SmCuS2 (P21/c): calculated and measured properties

Volume
- calculated, r2SCAN meta-GGA: 19.33 Å³/atom
- calculated, DFT (PBE): 19.56 Å³/atom
- calculated, r²SCAN+rVV10: 19.06 Å³/atom
- expt.: 19.29 Å³/atom (diffraction)